1. lithium silver palladium iodide LiAgPdI₆ (space group R3): r2SCAN+rVV10 calculated band gap 0.39 eV
2. sodium vanadium oxide NaV₂O₅ (space group C2/m): r²SCAN calculated band gap 1.06 eV [experiment: NaV2O5 (Pmmn): optical gap 0.9 eV (single crystal, 300 K, ellipsometry)]
3. Na₅SiAs₃ (space group C2/m), no spin: GGA-PBE calculated band gap 0.46 eV
4. Cu₉O₂(PO₄)₄(OH)₂ (space group P-1): HSE06 calculated band gap 3.65 eV
5. magnesium hafnium tantalum nitride MgHf₂TaN₅ (space group Cm): HSE06 calculated band gap 2.92 eV
6. BaGeO₃ (space group Cmc2₁): HSE06 calculated band gap 5.00 eV
7. rubidium technetium bromide Rb₂TcBr₆ (space group Fm-3m): HSE06 calculated band gap 2.59 eV
8. Cs4Cu4Fe3S8 (space group I222): r²SCAN calculated band gap 0.93 eV
9. Cs2Sn4Se9 (space group C2): r²SCAN calculated band gap 1.66 eV
10. lithium manganese beryllium phosphide Li₂MnBeP₂ (space group P4/nmm): HSE06 calculated band gap 1.40 eV
11. intermetallic Ti₃Tc₂ (space group I4/mmm): GGA-PBEsol calculated band gap 0.00 eV
12. potassium silver oxide KAgO (space group I4/mmm): HSE06 calculated band gap 2.97 eV